First-principles data

Fe$_{5}$Ga (Cmmm) ((001) in-plane biaxial strain of +1.6%, no out-of-plane cell relaxation) was studied in MS-PBEl, where its net moment equals 2.10 μB/atom. TaCo2Al (Fm-3m) (-2.25% biaxial strain in the (001) plane) was studied in optB88-vdW, where its net moment equals 0.36 μB/atom. Experiment gives unstrained TaCo2Al (Fm-3m) a saturation moment per atom of 0.375 μB.